With PET-OMat-S (machine-learned potential), we obtain for IrZn2Cu4 (R3m) a lowest q = 0 optical phonon frequency ν_opt (minus sign if imaginary) of 35.40 cm⁻¹.
With EAM (force field), we obtain for AlNiMg2 (P63/mmc) a mean atomic volume of 19.0 Å³/atom.
Calculations on Ta2MgBa3O9 (P-3m1) (at p = 6 GPa) with PET-OMAD-S (machine-learned potential) yield a mean atomic volume of 13.0 Å³/atom. As measured, Ta2MgBa3O9 (P-3m1) at ambient pressure has a volume of 13.65 Å³/atom (diffraction).
Calculations on CoPt2Fe (Pmmm) with PET-OMat-S (machine-learned potential) yield a lowest q = 0 optical phonon frequency ν_opt (minus sign if imaginary) of 95.96 cm⁻¹.
Calculations on VGeO4 (I-4) with LDA yield a formation energy from the elements of -2.16 eV per atom.
With PET-OMat-S (machine-learned potential), we obtain for ZrSc2As3 (I4/mmm) a lowest q = 0 optical phonon frequency ν_opt (minus sign if imaginary) of 84.99 cm⁻¹.
Calculations on Mo3Ti (Fm-3m) with EAM (force field) yield a mean atomic volume of 16.0 Å³/atom.
Calculations on Al3Cu2NiSc3 (P-62m) with TPSS yield a density of states within about 0.2 eV of the Fermi energy of 0.584 states/eV per atom.
Calculations on GdAg2In (Fm-3m) (+4.5% shear strain between [110] and [001]) with HISS yield a magnetic moment per atom of 1.79 μB/atom.
Calculations on Ca3PBrCl2 (P4/mmm) with BEEF-vdW yield a Hill shear modulus of 25.81 GPa, an E_VRH of 62.94 GPa, an elastic tensor component C11 of 82.73 GPa, an elastic tensor component C12 of 12.27 GPa and an elastic tensor component C13 of 14.08 GPa.
With N12, we obtain for CuInS (R-3m) (remark: doubtful: the k-mesh, or the interpolation on it, may be too coarse) a density of states within about 0.4 eV of the Fermi energy of 0.346 states/eV per atom.
With r²SCAN, we obtain for NbHfBaNaO6 (F-43m) a formation energy from the elements of -3.26 eV per atom.
Calculations on CuGeOS (P4/nmm) with r²SCAN+rVV10 yield a density of 4.315 g/cc, an average nearest-neighbor distance ⟨d_NN⟩ of 2.183 Å, an a-axis length of 3.416 Å and an avg. 1NN shell distance (Cu site) of 2.340 Å.
With PBEsol+SOC, we obtain for Pd6CoFe (P4/mmm) a magnetic moment per atom of 0.89 μB/atom.
Calculations on Ag2CO3 (P21/m) (+1.5% uniaxial strain along [100]) with r²SCAN yield a strain energy of 0.157 meV per atom and a uniaxial tensile stress (negative in compression) of 0.496 GPa.
Calculations on Co2Fe5Mn (Pmmm) with r²SCAN yield a density of 8.004 g/cc, an average nearest-neighbor distance ⟨d_NN⟩ of 2.453 Å, an a-axis length of 4.020 Å, a length of lattice vector b of 4.094 Å, a lattice constant c of 5.698 Å and an average Co-site bond length (14 nearest neighbors) of 2.643 Å.
Calculations on CuRu9Fe2 (P4/mmm) (biaxially strained by +0.75% in the (001) plane) with v2-sregTM yield a magnetic moment per atom of 0.11 μB/atom.
Calculations on Ir3PtNi2 (P3m1) with HISS yield a magnetic moment per atom of 0.47 μB/atom.
With MACE-MPA-0 (machine-learned potential), we obtain for Pd3Co3Fe (R3m) a mean atomic volume of 13.3 Å³/atom.
Calculations on Zr7Mo (I4/mmm) with PET-OMat-S (machine-learned potential) (remark: without LO-TO splitting) yield a highest optical phonon frequency at Γ of 183 cm⁻¹.
Calculations on Mn3Co5 (Pmm2) with MACE-MPA-0 (machine-learned potential) yield a formation energy from the elements of 0.02 eV per atom.
Calculations on Sr3Sb2O8 (R-3m) with MACE-MPA-0 (machine-learned potential) yield a mean atomic volume of 16.4 Å³/atom.
Calculations on 4Hc-TaSe2 (biaxially strained by +0.5% in the (0001) plane) with r²SCAN+D3(BJ) yield an a-axis length of 3.467 Å, a lattice constant c of 25.64 Å, a density of 8.432 g/cc, an average nearest-neighbor distance ⟨d_NN⟩ of 2.597 Å, a shortest Ta–neighbor distance in the first coordination shell of 2.595 Å and a distance from Ta to its farthest first-shell neighbor of 2.600 Å. Measurements on unstrained TaSe2 (4H(c), P63mc) find a = 3.436, c = 25.532 Å. Measurements on unstrained TaSe2 (α) find a density of 8.6 g/cm³.
Calculations on ordered Al0.5Ga0.5S (Cm) with r²SCAN+D3(BJ) yield a formation energy from the elements of -0.97 eV per atom.